AuNbCSn in P3m1, at 0.5 GPa by r2SCAN+rVV10 → mean Fermi velocity 3.291 10⁵ m/s
NbNiAl<sub>2</sub> in I-4m2 by PBE → lowest optical phonon at the zone centre (negative if imaginary) 131.1 cm⁻¹
YMoSe<sub>3</sub> in P3m1, (0001) plane strained biaxially by +1.2% by PBE → density of states within about 0.2 eV of the Fermi level 0.555 states/eV per atom, spin polarisation near the Fermi level -8.21 %, largest spin moment on one atom 1.051 μB
Ag2In2IClBr2 in P4mm by r2SCAN → hole mass (harmonic mean over directions) 0.781 m_e
Mg<sub>6</sub>SeTe<sub>5</sub> in Cm by PBE+D3 (remark: doubtful: it includes the strain energy of another functional's geometry) → formation energy -0.93 eV per atom
Si5CGe4 in R3m, +3% biaxial strain in the (0001) plane by SevenNet-0 (machine-learned potential) → volume 20.2 Å³ per atom
rock-salt NaCl in Fm-3m by LDA → static dielectric constant 5.4 [experiment: static permittivity 5.9 (halite, at 1 MHz)]
PtNiGe<sub>2</sub> in Pmn2<sub>1</sub> by PBEsol → density of states within about 0.2 eV of the Fermi level 0.315 states/eV per atom
AgHgAsS3 in Cc, -3% biaxial strain in the (001) plane by PET-MAD-S 1.6 (machine-learned potential) → volume 22.2 Å³ per atom [experiment: unstrained AgHgAsS3 (Cc): volume 21.86 Å³/atom (diffraction)]
Pb<sub>2</sub>HfSnO<sub>6</sub> in P4/mmm by PBEsol → formation energy -2.06 eV per atom
Cd<sub>4</sub>Sn<sub>2</sub>SiGeO<sub>12</sub> in R-3 by r2SCAN+rVV10 → hole mass (harmonic mean over directions) 2.054 m_e
gamma-copper(I) chloride, (110) plane strained biaxially by +1.5% by PBE+D3(BJ) (remark: without LO-TO splitting) → highest zone-center phonon frequency 169 cm⁻¹ [experiment: unstrained CuCl (F-43m): highest zone-centre phonon 166 cm⁻¹ (4.2 K, inelastic neutron scattering)]
InB<sub>2</sub>P<sub>3</sub> in R3 by PET-MAD-S 1.6 (machine-learned potential) → elastic constant C44 53.66 GPa, Poisson's ratio (Hill average) 0.243, Vickers hardness (empirical estimate) 8.610 GPa, longitudinal speed of sound in a polycrystal 6.513 km/s, transverse speed of sound in a polycrystal 3.793 km/s, elastic Debye temperature 497.0 K
ScB<sub>2</sub>N<sub>3</sub> in Amm2 by optB88-vdW → calculated smallest direct gap 0.839 eV
Sr<sub>2</sub>AlNbO<sub>6</sub> (strontium aluminum niobate) in P4/mmm by PBE → mean electron effective mass 0.41 electron masses
BaCaMn<sub>2</sub>O<sub>6</sub> in P4/mmm by PBE (remark: not the ground state) → net magnetic moment 0.60 μB per atom